DFT results

Calculations on ordered Mo0.5W0.5SSe [P-6m2, #187] ((0001) in-plane biaxial strain of +1.5%) with LDA yield a directional harmonic mean hole mass ⟨1/mh*⟩⁻¹ of 0.643 m0. With MACE-MPA-0 (machine-learned potential), we obtain for CaCd2P2 [P-3m1] (at 3 GPa) a mean atomic volume of 21.9 Å³/atom. Experimentally, CaCd2P2 (P-3m1) at ambient pressure has a volume of 22.28 Å³/atom (diffraction).